First-principles data

khatyrkite (CuAl2), at 3 GPa by PET-OMAD-S (machine-learned potential) => Hill shear modulus 39.07 GPa, VRH Young's modulus 105.3 GPa, C11 168.0 GPa, C12 90.96 GPa, C13 87.06 GPa, C33 176.2 GPa; vs lab value: CuAl2 (I4/mcm) at ambient pressure: shear modulus = 41.4 GPa (4.2 K, ultrasonic pulse-echo); CuAl2 (theta phase, I4/mcm) at ambient pressure: Young's modulus = 109.9 GPa (4.2 K, pulse-echo-overlap ultrasound)
ordered Sc0.5Ga0.5N [R-3m], ε_biax = +1% in the (0001) plane by DFT-PBEsol => Hill shear modulus 96.28 GPa, VRH Young's modulus 249.7 GPa, C11 402.9 GPa, C12 123.8 GPa, C13 96.00 GPa
AlIn2P3 [Imm2] by PET-OMAD-S (machine-learned potential) => Hill shear modulus 32.87 GPa, VRH Young's modulus 85.33 GPa, VRH Poisson's ratio 0.298, empirical-model Hv 4.964 GPa, aggregate compressional wave velocity VP 5.276 km s⁻¹, transverse sound velocity vt of the polycrystalline aggregate 2.831 km s⁻¹
V2HfB6 [R-3m] by PET-OMAD-S (machine-learned potential) => Hill shear modulus 222.2 GPa, VRH Young's modulus 512.3 GPa, Γ-point frequency of the computational cell's topmost phonon branch 947.4 cm-1, energy of mixing ΔE_mix (reference states: HfB2 and VB2, both in space group P6/mmm) 58.74 meV/atom, VRH Poisson's ratio 0.152, aggregate compressional wave velocity VP 8.466 km s⁻¹
zinc-blende ZnSe [F-43m], -1% uniaxial strain along [111] by DFT-PBEsol => Hill shear modulus 28.71 GPa, VRH Young's modulus 75.43 GPa, elastic strain energy 0.848 meV/atom, VRH Poisson's ratio 0.314, aggregate compressional wave velocity VP 4.424 km s⁻¹; vs lab value: unstrained ZnSe (F-43m): shear modulus = 28.5 GPa (polycrystal), Young's modulus = 68.9 GPa, Poisson's ratio = 0.29, longitudinal speed of sound = 4.58 km/s
InNaSe2 [R-3m], ε_biax = -2.4% in the (0001) plane by DFT-PBEsol => Hill shear modulus 27.88 GPa, VRH Young's modulus 70.40 GPa, C11 103.9 GPa, C12 35.83 GPa, C13 26.09 GPa
delafossite CuAlO2 [R-3m] by PET-OMAD-S (machine-learned potential) => Hill shear modulus 76.64 GPa, VRH Young's modulus 201.3 GPa, C11 293.4 GPa, C12 80.34 GPa, C13 93.31 GPa, C33 570.8 GPa
ordered In0.5Ga0.5P0.5As0.5 [R3m] by DFT (LDA) => Hill shear modulus 38.41 GPa, VRH Young's modulus 98.16 GPa, C11 131.6 GPa, C12 47.80 GPa, C13 40.35 GPa
MoHfN2 [P-6m2] by PET-OMAD-S (machine-learned potential) => Hill shear modulus 121.5 GPa, VRH Young's modulus 319.0 GPa, C11 433.7 GPa, C12 196.2 GPa, C13 211.7 GPa, C33 456.2 GPa
AlBAs2 [R3m] by DFT-PBEsol => Hill shear modulus 59.86 GPa, VRH Young's modulus 147.2 GPa, C11 166.6 GPa, C12 42.69 GPa, C13 44.16 GPa
Y2PS [P4/mmm] by PET-OMAD-S (machine-learned potential) => Hill shear modulus 52.76 GPa, VRH Young's modulus 133.4 GPa, Γ-point frequency of the computational cell's topmost phonon branch 299.9 cm-1, energy of mixing ΔE_mix (reference states: YS and YP, both in space group Fm-3m) -56.99 meV/atom, VRH Poisson's ratio 0.264, aggregate compressional wave velocity VP 5.904 km s⁻¹
cubic ZnS by DFT-PBEsol => Hill shear modulus 34.53 GPa, VRH Young's modulus 90.44 GPa, C11 106.8 GPa, C12 65.40 GPa, C44 48.65 GPa, VRH Poisson's ratio 0.310; vs lab value: shear modulus = 30.9 GPa (isotropic average of measured elastic constants), Young's modulus = 74.5 GPa (zinc blende), C11 = 104 GPa (cubic, single crystal), C12 = 64.6 GPa (cubic), C44 = 44.8 GPa (zincblende), Poisson's ratio = 0.29 (sphalerite, CVD material)
spinel Al2MgSe4 by PET-MAD-S 1.6 (machine-learned potential) => Hill shear modulus 31.55 GPa, VRH Young's modulus 82.32 GPa, C11 91.95 GPa, C12 59.41 GPa, C44 49.04 GPa, VRH Poisson's ratio 0.305
AlRh [R-3m] by PET-OMAD-S (machine-learned potential) => Hill shear modulus 99.10 GPa, VRH Young's modulus 253.3 GPa, C11 299.4 GPa, C12 135.8 GPa, C44 112.7 GPa, Γ-point frequency of the computational cell's topmost phonon branch 313.7 cm-1
ilmenite TiMgO3 by DFT-PBEsol => Hill shear modulus 89.96 GPa, VRH Young's modulus 230.4 GPa, C11 331.3 GPa, C12 144.6 GPa, C13 93.47 GPa, C33 270.7 GPa
Pt2LuYSb2 [P-4m2] by PET-OMAD-S (machine-learned potential) => Hill shear modulus 52.85 GPa, VRH Young's modulus 135.5 GPa, Γ-point frequency of the computational cell's topmost phonon branch 199.3 cm-1, energy of mixing ΔE_mix (reference states: YPtSb and LuPtSb, both in space group F-43m) 0.739 meV/atom, VRH Poisson's ratio 0.282, aggregate compressional wave velocity VP 4.000 km s⁻¹
NiB [Pnma] by PET-OMAD-S (machine-learned potential) => Hill shear modulus 110.8 GPa, VRH Young's modulus 292.4 GPa, VRH Poisson's ratio 0.320, aggregate compressional wave velocity VP 7.548 km s⁻¹, transverse sound velocity vt of the polycrystalline aggregate 3.883 km s⁻¹, Debye temperature from elastic constants 651.2 K
InB3P4 [P-43m] by PET-OMAD-S (machine-learned potential) => Hill shear modulus 70.70 GPa, VRH Young's modulus 178.5 GPa, Γ-point frequency of the computational cell's topmost phonon branch 655.5 cm-1, energy of mixing ΔE_mix (reference states: InP and BP, both in space group F-43m) 400.4 meV/atom, VRH Poisson's ratio 0.263, empirical-model Hv 10.68 GPa
chalcopyrite CdGeAs2 by DFT-PBEsol => Hill shear modulus 28.72 GPa, VRH Young's modulus 74.45 GPa, C11 89.12 GPa, C12 47.59 GPa, C13 48.65 GPa, C33 79.99 GPa; vs lab value: shear modulus = 29.5 GPa, Young's modulus = 76.2 GPa, C11 = 98 GPa (single crystal), C12 = 59.6 GPa (tetragonal, single crystal, 298 K), C13 = 59.6 GPa (single crystal), C33 = 83.4 GPa (tetragonal, single crystal, 298 K)
ordered Ga0.5Al0.5N [R-3m] by DFT-PBEsol => Hill shear modulus 179.9 GPa, VRH Young's modulus 435.0 GPa, C11 547.3 GPa, C12 121.9 GPa, C13 77.51 GPa
SnSi3 [Fmm2], +1% biaxial strain in the (001) plane by DFT-PBEsol => Hill shear modulus 35.29 GPa, VRH Young's modulus 89.81 GPa, elastic strain energy 1.794 meV/atom, average of the two in-plane principal stresses (tension taken as positive) 1.219 GPa, VRH Poisson's ratio 0.272, aggregate compressional wave velocity VP 5.760 km s⁻¹
Al4As3N [P-43m] by PET-OMAD-S (machine-learned potential) => Hill shear modulus 43.92 GPa, VRH Young's modulus 113.1 GPa, Γ-point frequency of the computational cell's topmost phonon branch 480.4 cm-1, energy of mixing ΔE_mix (reference states: AlAs and AlN, both in space group F-43m) 200.2 meV/atom, VRH Poisson's ratio 0.288, empirical-model Hv 6.631 GPa
O3-NaRhO2 [R-3m] by DFT-PBEsol => Hill shear modulus 70.25 GPa, VRH Young's modulus 178.5 GPa, C11 282.5 GPa, C12 92.33 GPa, C13 75.19 GPa
Al2GaNP2 [P3m1] by DFT-PBEsol => Hill shear modulus 51.81 GPa, VRH Young's modulus 133.2 GPa, C11 172.5 GPa, C12 65.06 GPa, C13 56.89 GPa, C33 231.8 GPa
ordered GaP0.5As0.5 [R-3m], with the lattice vectors of Al2PAs by GFN1-xTB (tight binding) => Hill shear modulus 41.58 GPa, VRH Young's modulus 112.2 GPa, C11 177.8 GPa, C12 90.62 GPa, C13 104.3 GPa, C33 159.2 GPa
NbZr2HfN4 [P-6m2] by PET-OMAD-S (machine-learned potential) => Hill shear modulus 141.7 GPa, VRH Young's modulus 357.4 GPa, C11 446.4 GPa, C12 154.7 GPa, C13 147.1 GPa, C33 452.6 GPa
defect chalcopyrite Al2ZnSe4 by DFT (LDA) => Hill shear modulus 27.91 GPa, VRH Young's modulus 70.00 GPa, C11 69.25 GPa, C12 34.26 GPa, C13 37.16 GPa
GeSi3 [P3m1], -1% biaxial strain in the (0001) plane by DFT-PBEsol => Hill shear modulus 59.67 GPa, VRH Young's modulus 147.6 GPa, C11 185.8 GPa, C12 55.74 GPa, C13 37.84 GPa
WSi3C4 [P3m1] by PET-OMAD-S (machine-learned potential) => Hill shear modulus 107.1 GPa, VRH Young's modulus 276.7 GPa, C11 389.8 GPa, C12 125.3 GPa, C13 123.1 GPa, C33 473.6 GPa
ZrNbN2 [P4/nmm] by SevenNet-0 (machine-learned potential) => Hill shear modulus 72.48 GPa, VRH Young's modulus 199.5 GPa, C11 407.8 GPa, C12 278.5 GPa, C13 195.9 GPa, C33 316.3 GPa
3C-SiC, at 2 GPa by DFT-PBE => Hill shear modulus 188.9 GPa, VRH Young's modulus 440.7 GPa, C11 391.6 GPa, C12 134.6 GPa, C44 244.5 GPa; vs lab value: SiC (3C, F-43m) at ambient pressure: C11 = 395 GPa (single crystal); SiC (zinc blende (3C, beta), F-43m) at ambient pressure: shear modulus = 192 GPa (quoted earlier experiment); SiC (β (zincblende), F-43m) at ambient pressure: C12 = 146 GPa; SiC (β, F-43m) at ambient pressure: C44 = 256 GPa (single crystal, 298 K); SiC (β, cubic, F-43m) at ambient pressure: Young's modulus = 430 GPa
CuLaSb2 [P4/nmm] by DFT-PBEsol => Hill shear modulus 34.96 GPa, VRH Young's modulus 90.64 GPa, C11 128.8 GPa, C12 48.36 GPa, C13 60.46 GPa, C33 82.49 GPa